## rhombohedral NbZr3Hf3N8 in R-3m, rhombohedral, neutral Zr vacancy, supercell size: 30 atoms
r²SCAN results
near-Fermi-level density of states (DOS, window half-width ≈ 0.4 eV): 0.217 states/eV per atom

## triclinic CrSr2N3 (001) in P-1, triclinic, 18.1 Å thick
HSE06 results
mean nearest-neighbour distance: 2.013 Å
film thickness (nucleus to nucleus): 16.92 Å
minimum distance between any two atoms: 1.644 Å

## Ni5SiSe2, neutral Ni-on-Se antisite in a sheet, 32-atom cell, from the pure elements
HSE06 results
remark: doubtful: it includes the strain energy of another functional's geometry
defect formation enthalpy ΔH_f: 1.23 eV

## monoclinic lanthanum orthotantalate, substitutional C impurity at the O site (site 3 of 4), 6.25% C-doped
RS-DDH results
calculated maximum gap around the Fermi energy: 2.728 eV
calculated highest occupied to lowest unoccupied eigenvalue gap: 2.728 eV
total spin magnetic moment of the cell: 2 Bohr magnetons
largest on-site spin moment: 0.713 Bohr magnetons

## trigonal Zr2HfSiC4 (11-20) in P3m1, trigonal, 8.6 Å thick
HSE06 results
calculated E_g: 1.33 eV

## Rh3Zn2Sb in P-3m1, (11-20) surface, 4.3 Å film
WC results
remark: doubtful: it includes the strain energy of another functional's geometry
E_surf: 1.67 J/m2

## Sr2LiAg3Al2Se8 in P2
SevenNet-0 (machine-learned potential) results
remark: doubtful: it relaxed to a cell whose proportions differ from the given one's by over 8%
volume: 26.0 Å³/atom

## monoclinic ordered PtS0.25SeTe0.75 in Cm, monoclinic, neutral Se vacancy (site 4 of 4), relative to the pure elements, supercell of 24 atoms
MACE-MPA-0 (machine-learned potential) results
remark: doubtful: it includes the strain energy of another functional's geometry
defect formation enthalpy ΔH_f: 1.55 eV

## tetragonal Ga4Pt3RhCa2 in P-4m2, tetragonal
r²SCAN results
unit-cell parameter a: 4.237 Å
cell parameter along the c axis: 10.31 Å

## Mg2Au3Bi in P4/mmm, (101) surface, 6.3 Å film
HSE06 results
remark: doubtful: it includes the strain energy of another functional's geometry
E_surf: 0.86 J/m2

## tetragonal Sn3In5 in P4/mmm, tetragonal, substitutional Pb impurity at the Sn site (site 1 of 2), 16.7% Pb-doped
r²SCAN results
near-Fermi-level density of states (DOS, window half-width ≈ 0.4 eV): 0.471 states/eV per atom

## triclinic In4Ba9 in P-1, triclinic, neutral In vacancy, In-rich limit, 26-atom supercell
AM05 results
remark: doubtful: it includes the strain energy of another functional's geometry
defect formation enthalpy ΔH_f: 2.07 eV

## triclinic AlGaMgSe2STe in P1, triclinic
r²SCAN results
arithmetic mean of the Voigt and Reuss shear moduli: 20.64 GPa
Young's modulus (Voigt–Reuss–Hill average): 52.47 GPa
MgGaAlSe3Te–MgGaAlS3Te mixing energy (P1 endmembers as reference): 2.089 meV/atom
VRH Poisson's ratio: 0.271
polycrystalline longitudinal sound velocity: 4.083 km/s
polycrystalline shear wave velocity: 2.289 km/s

## tetragonal SnAl2Te in I-42d, tetragonal, neutral Al on the Te site, relative to the pure elements, supercell of 32 atoms
PBEsol results
remark: doubtful
defect formation enthalpy ΔH_f: 2.80 eV

## Chevrel phase PuMo6Se8 in R-3
PBEsol results
near-Fermi-level density of states (DOS, window half-width ≈ 0.4 eV): 0.723 states/eV per atom
spin polarization around the Fermi energy: 54.70 %
largest on-site spin moment: 4.857 Bohr magnetons

## tetragonal NiCsC2N2Br in I4/mmm, tetragonal
HSE06 results
magnetic moment per atom: 0.14 Bohr magnetons per atom

## trigonal MoZrSe3Te in P3m1, trigonal
HSE06 results
near-Fermi-level density of states (DOS, window half-width ≈ 0.4 eV): 0.256 states/eV per atom

## trigonal CuSrTeO6 in P312, trigonal, neutral native Sr interstitial, supercell size: 27 atoms
MVS results
near-Fermi-level density of states (DOS, window half-width ≈ 0.4 eV): 0.137 states/eV per atom
spin polarization around the Fermi energy: 59.86 %
total spin magnetic moment of the cell: 5.001 Bohr magnetons
largest on-site spin moment: 0.925 Bohr magnetons

## tetragonal Sn2ZnTm in P4/nmm, tetragonal
PBEsol results
volume: 22.3 Å³/atom

## LaAcS4, thin (010)-oriented layer, ca. 8 Å thick, in the ordered crystal's own setting, outermost Ac sites occupied by Y
HSE06 results
calculated minimum direct band gap: 2.315 eV

## tetragonal CrRb3O8 in I-42m, tetragonal, substitutional Mn impurity at the Cr site, site fraction 1/4
PBEsol results
total spin magnetic moment of the cell: 3 Bohr magnetons
largest on-site spin moment: 0.985 Bohr magnetons

## tetragonal Ni5MnP in P4/mmm, tetragonal, neutral native Ni interstitial, supercell size: 28 atoms
r²SCAN results
remark: doubtful
maximum host-atom displacement: 0.113 Å

## trigonal Ta10Ge7 (10-10) in P-31m, trigonal, 13.4 Å thick
r²SCAN-L results
calculated E_g: 0.00 eV

## Ba5Bi3 in P63/mcm, Pb substituting for Bi, 1 in 12
HSE06 results
near-Fermi-level density of states (DOS, window half-width ≈ 0.4 eV): 0.298 states/eV per atom

## tetragonal PdAsO4 in I41md, tetragonal
r²SCAN+D3(BJ)-ATM results
near-Fermi-level density of states (DOS, window half-width ≈ 0.4 eV): 0.330 states/eV per atom

## tetragonal CoLaC in P42/mmc, tetragonal, substitutional Gd impurity at the La site, site fraction 1/8
r²SCAN-L results
remark: doubtful: it includes the strain energy of another functional's geometry
ΔE_sub: -0.70 eV

## tetragonal Co4WTi5 (110) in P4/mmm, tetragonal, 8.5 Å thick
PET-OMat-S (machine-learned potential) results
E_surf: 1.90 J/m2

## ZnMoO4 in P2/c, (110) surface, 3.6 Å film
r²SCAN results
E_surf: 0.65 J/m2

## Cu3AsS4 in I-42m, Ag substituting for As, 1 in 4
GAM results
near-Fermi-level density of states (DOS, window half-width ≈ 0.4 eV): 0.456 states/eV per atom

## GaBiTe2 in R-3m
PET-MAD-S 1.6 (machine-learned potential) results
incompressibility: 33 GPa

## monoclinic NiNbZrSi2 (001) in C2/m, monoclinic, 8.2 Å thick
HSE06 results
work function φ: 3.39 eV

## orthorhombic ZnSr2S3 in Pnma, orthorhombic
HSE06 results
unit-cell parameter a: 8.494 Å
unit cell dimension b: 4.075 Å
cell parameter along the c axis: 16.44 Å
experiment: a = 8.458, b = 4.069, c = 16.401 Å (powder, on the paper's own axes)